Simulation summary

According to PBE0@PBE, a 2D sheet of PbF₄ (I4/mmm, tetragonal) (2 layers) has an E_vac − E_CBM of 7.67 eV.
At the DFT-LDA level, a 2D sheet of AsSbSTe₂ (R3m, rhombohedral) (1 layer) shows an E_vac − E_CBM of 4.35 eV.
At the rev-vdW-DF2 level, a 2D sheet of GeSb₂Se₄ (R3m, rhombohedral) (1 layer) (remark: doubtful) shows an E_vac − E_CBM of 4.97 eV.
At the GGA-PBE level, a 2D sheet of ordered Hf₀.₇₅Ti₀.₂₅S₀.₂₅Se₁.₇₅ (Cm, monoclinic) (1 layer) shows an E_vac − E_CBM of 5.17 eV.
At the HSE06 hybrid DFT level, a 2D sheet of ordered ZrNCl₀.₅Br₀.₅ (R3m, rhombohedral) (2 layers) (remark: doubtful) shows an E_vac − E_CBM of 4.22 eV.
At the PBE+D3(BJ) level, a 2D sheet of Hf₂TiSnS₈ (Pm, monoclinic) (2 layers) (remark: doubtful) shows an E_vac − E_CBM of 5.83 eV.
At the PBEsol+D3 level, the (11-20) surface of wurtzite InN (P63mc) (9.0 Å film) shows an E_vac − E_CBM of 4.88 eV. Experiment gives InN (P63mc) an electron affinity of 5.8 eV (approximate).
According to GGA-PBE, the (010) surface of RbK5Cl6 (C2/m) (20.0 Å film) has an E_vac − E_CBM of 1.43 eV.
At the SCAN level, the (11-20) surface of CuPt-ordered Ga2PAs (R3m) (7.8 Å film) shows an E_vac − E_CBM of 4.07 eV.
According to DFT-LDA, the (001) surface plane of CaC₂ (I4/mmm, tetragonal) (9.5 Å film) has an E_vac − E_CBM of 4.53 eV.
According to rev-vdW-DF2, a 2D sheet of GeCrTe₃ (R3̄, rhombohedral) (1 layer) has an E_vac − E_CBM of 4.83 eV.
At the HSE06@PBE level, the (110) surface plane of cubic ZnS (3.8 Å film) shows an E_vac − E_CBM of 2.95 eV. Measurements on it find an electron affinity of 3.8 eV ((110) face, photoemission ionisation energy minus band gap).
According to DFT-LDA, a 2D sheet of orthorhombic GeS (3 layers) has an E_vac − E_CBM of 3.86 eV. When GeS (Pnma) is measured, the electron affinity is 4.11 eV (photoemission ionisation energy minus band gap).
According to r2SCAN+D3(BJ), a 2D sheet of MgAl₂H₈ (P3̄m1, trigonal) (3 layers) has an E_vac − E_CBM of 2.86 eV.
According to PBE+D3, the (110) surface plane of CdO (F4̄3m, cubic) (9.0 Å film) has an E_vac − E_CBM of 5.13 eV.
At the GGA-PBE level, a (112̄0)-oriented slab of LaLuO₃ (about 8 Å thick (on the ordered crystal's own axes), with Y for the outermost La) shows an E_vac − E_CBM of 1.82 eV.